Computed values

Calculations on PtCoOSe [R3m] (+2.25% uniaxial strain along [1-100]) with MACE-MPA-0 (machine-learned potential) (remark: doubtful: it relaxed to a cell whose proportions differ from the given one's by over 8%) yield a volume of 14.8 Å³ per atom.
With PET-OMat-S (machine-learned potential), we obtain for Rb4CuBiBr3 [P-6m2] a formation energy of -1.05 eV per atom.
Calculations on Co3PdNi2 [P3m1] with PBEsol yield a magnetic moment of 1.14 μB per atom.
With PBE, we obtain for ordered Mg0.5Zn0.5O [Pmn2_1] (-0.8% biaxial strain in the (001) plane) a volume of 12.2 Å³ per atom.
In experiments on Si (Fd-3m), the Debye temperature is 645 K (single crystal, 280 K). Calculations on hexagonal diamond Si with r2SCAN+rVV10 (remark: doubtful) yield an elastic Debye temperature of 652.2 K.
Calculations on Ni3Sn2In2 [C2/m] with PET-OMat-S (machine-learned potential) yield a bulk modulus of 92 GPa.
Measurements on CrO3 (Ama2) find a volume of 14.71 Å³/atom (diffraction). Calculations on CrO3 [Ama2] with r2SCAN+rVV10 yield a volume of 13.7 Å³ per atom.
With PET-MAD-S 1.6+D3(BJ) (machine-learned potential), we obtain for ordered W0.75Mo0.25S1.5Se0.5 [Imm2] (+2% biaxial strain in the (010) plane) a volume of 19.3 Å³ per atom.
Experiment gives GaP0.5As0.5 (alloy, F-43m) a smallest direct gap of 2.04 eV (polycrystal, 1e+17 carriers per cm³, 300 K, electroreflectance). With HSE06, we obtain for ordered GaP0.5As0.5 [P3m1] (on the lattice of Al2PAs) a theoretical smallest direct gap of 1.475 eV.
With PET-MAD-S 1.6 (machine-learned potential), we obtain for Pb2SnS4 [Ama2] (remark: without LO-TO splitting) a highest zone-center phonon of 344 cm⁻¹.
Calculations on CoWSi2 [P4/mmm] with PBE yield a density of states within about 0.2 eV of the Fermi level of 0.639 states/eV per atom and a mean Fermi velocity of 4.511 10⁵ m/s.
Calculations on K2OsCl5Br [I4mm] (-1.5% biaxial strain in the (001) plane) with SevenNet-l3i5 (machine-learned potential) yield an energy relative to the unstrained cell of 0.501 meV/atom and a mean in-plane stress, positive in tension of -0.194 GPa.
Calculations on ordered HgSe0.5Te0.5 [P-4m2] (-4.5% uniaxial strain along [001]) with revTPSS yield a volume of 32.5 Å³ per atom.
Experimentally, Ga2O3 (C2/m) at ambient pressure has a volume of 10.44 Å³/atom (273 K, diffraction). Calculations on δ-Ga2O3 (at 20 GPa) with GFN1-xTB (tight binding) yield a volume of 9.6 Å³ per atom.
Calculations on Ga2AlP3 [P3m1] with PET-OMAD-S (machine-learned potential) yield a volume of 20.2 Å³ per atom.
With r²SCAN, we obtain for Pb2NbWO6 [P4/mmm] (at 8 GPa) a theoretical band gap of 0.00 eV.
Calculations on MnSbSe2I [C2/m] (no spin) with LDA yield an energy relative to the ferromagnetic start of 692.2 meV per Mn atom.
Calculations on GaInN2 [P4/mmm] with LAK yield a volume of 11.5 Å³ per atom.
Calculations on Zn3WN4 [P2_1] with MACE-MPA-0 (machine-learned potential) yield a volume of 12.9 Å³ per atom.
Calculations on PdNi5 [R32] (no spin) with PBE (remark: doubtful: the average over energy may be far from the value at the Fermi level itself, and can even change the other way) yield a density of states within about 0.4 eV of the Fermi level of 2.242 states/eV per atom.
With r²SCAN, we obtain for NaYO2 [R-3m] (remark: doubtful: it includes the strain energy of another functional's geometry) a formation energy of -3.10 eV per atom.
Calculations on PbSnTi2O6 [P4/mmm] with revPBE yield a volume of 12.6 Å³ per atom.
With MACE-MPA-0 (machine-learned potential), we obtain for TiSbSe2Te2 [Pm] a lowest optical phonon at the zone centre (negative if imaginary) of 45.75 cm⁻¹.
With LDA, we obtain for MnFePd3Ni3 [P-4m2] (+1% uniaxial strain along [110]) a density of states within about 0.2 eV of the Fermi level of 0.782 states/eV per atom, a spin polarisation near the Fermi level of -44.93 % and a largest spin moment on one atom of 3.433 μB.
With PBE+U, we obtain for Y2MnSbO7 [Imma] a lattice constant a of 7.122 Å, a lattice constant b of 7.476 Å and a lattice constant c of 10.34 Å.
With PBEsol, we obtain for Tl2Ag2SnS4 [Ibam] a density of 6.727 g/cm³, a mean distance to the nearest neighbour of 2.605 Å, a lattice constant a of 5.612 Å, a lattice constant b of 11.52 Å, a lattice constant c of 13.31 Å and a mean distance from the Ag site to its 6 nearest neighbours of 2.735 Å.
With MACE-MPA-0 (machine-learned potential), we obtain for a 2D sheet of In2Ga4Se3S3 (+1.5% uniaxial strain along a shortest lattice vector) an energy relative to the unstrained cell of 1.341 meV/atom and a uniaxial stress, positive in tension of 0.886 N/m.
Calculations on TiWAlC [P-6m2] (P-6m2 order with 0% unlike pairs) with LDA yield a volume of 13.1 Å³ per atom.
With MACE-MPA-0+D3(BJ) (machine-learned potential), we obtain for Cs2ZnS2O6 [R-3m] a shear modulus (Hill average) of 17.01 GPa, a Young's modulus (Hill average) of 45.50 GPa, an elastic constant C11 of 95.69 GPa, an elastic constant C12 of 64.29 GPa, an elastic constant C13 of 24.86 GPa and an elastic constant C33 of 48.10 GPa.
When SrTiO3 (Pm-3m) at ambient pressure is measured, the volume is 11.91 Å³/atom (diffraction). With PET-OMAD-S+D3(BJ) (machine-learned potential), we obtain for cubic SrTiO3 [Pm-3m] (at 3 GPa) a volume of 11.4 Å³ per atom.
With r²SCAN, we obtain for LiCa2In [Fm-3m] an elastic constant C44 of 32.02 GPa, a Poisson's ratio (Hill average) of 0.202, a longitudinal speed of sound in a polycrystal of 4.495 km/s, a transverse speed of sound in a polycrystal of 2.747 km/s and an elastic Debye temperature of 294.9 K.
With r2SCAN+SOC, we obtain for Hf2CSi [Pmmn] (at 12 GPa) a density of states within about 0.2 eV of the Fermi level of 0.202 states/eV per atom.